K₂ClBr (#166) was studied in GW (G₀W₀@PBE), where its calculated smallest direct gap equals 7.185 eV.
Within HSE06@PBE, lithium tantalum niobium oxide (Li₂TaNbO₆) (#225) (under 2.5 GPa) is found to have a calculated smallest direct gap of 3.905 eV.
Within PBEsol0, gold sodium telluride (AuNaTe₄) (#13) is found to have a calculated smallest direct gap of 1.998 eV.
double perovskite Ba₂YBiO₆ (keeping the Ba₂YNbO₆ lattice) was studied in HSE06@PBE, where its calculated smallest direct gap equals 4.197 eV.
indium scandium nitride (InScN₂) (#156) (keeping the InAlN₂ lattice) was studied in PBE0, where its calculated smallest direct gap equals 3.719 eV.
MgO (Fm-3m) was studied in SCAN, where its calculated smallest direct gap equals 5.687 eV. In experiments on it, the band gap is 7.8 eV (direct).
W₄Se₇Te (#156) (biaxially strained by +1.5% in the (0001) plane) was studied in PBE+D3(BJ), where its calculated smallest direct gap equals 0.992 eV.
tin(IV) oxide (#154) (under 8 GPa) was studied in HSE06@PBE, where its calculated smallest direct gap equals 2.482 eV. When SnO2 (rutile, P42/mnm) at ambient pressure is measured, the band gap is 3.7 eV.
lead(II) titanate (#160) was studied in PBE0 (remark: doubtful: the step to a band edge, which was taken from another method's bands, may not hold here), where its calculated smallest direct gap equals 4.220 eV.
Within HSE06+D3(BJ), B3Sb2As (Imm2) (+0.75% biaxial strain in the (001) plane) is found to have a calculated smallest direct gap of 1.922 eV.
Within MS2, hexagonal trisodium phosphide is found to have a calculated smallest direct gap of 0.875 eV.
CdSnO3 (C2/m) (+2.4% biaxial strain in the (100) plane, other dimensions held) was studied in DFT-PBEsol, where its calculated smallest direct gap equals 0.775 eV. Experiment gives unstrained CdSnO3 (Pnma) a band gap of 3.0 eV (powder).